DFT results

1. Ca$_{5}$Ga$_{2}$N$_{4}$ [Cmce]: r2SCAN meta-GGA volume 18 A^3/atom
2. SnInO$_{4}$ [I$\bar{4}$m2]: AM05 electronic DOS in a window of about ±0.2 eV centered on the Fermi energy 1.156 states/eV per atom
3. Mg$_{2}$HgSSe$_{2}$ [Cmc2$_{1}$]: r2SCAN meta-GGA computed direct gap E$_{g}$,dir 2.042 eV
4. tungsten disulfide [P$\bar{6}$m2]: r2SCAN+rVV10 volume 20 A^3/atom; vs observed: WS2 (R3m): volume = 17.74 Å³/atom (diffraction)
5. La2FeCuGe2 [P-6m2]: r2SCAN meta-GGA volume 22 A^3/atom
6. TaCoIr [Pmmm]: mTASK electronic DOS in a window of about ±0.4 eV centered on the Fermi energy 0.517 states/eV per atom
7. AsSeBr [P3m1]: rev-vdW-DF2 incompressibility 29 GPa
8. Pb$_{4}$MgSe$_{3}$Te$_{2}$ [R$\bar{3}$m]: PET-OMat-S (machine-learned potential) volume 30 A^3/atom
9. K4HgP2 [R-3m], -0.5% biaxial strain in the (11-20) plane: DFT (PBEsol) conduction-band effective mass 0.29 mₑ
10. Ce$_{2}$ZnNiN [P4/mmm]: MACE-MPA-0 (machine-learned potential) volume 18 A^3/atom
11. Hg4ZnSeTe4 [R3m], -1% uniaxial strain along [0001]: DFT (PBEsol) strain energy per atom 0.601 meV atom⁻¹, longitudinal stress in uniaxial tension (+) or compression (−) -0.578 GPa
12. Sr$_{2}$MgO$_{2}$I$_{2}$ [C2/m]: r2SCAN meta-GGA Debye temperature (elastic) 212.0 K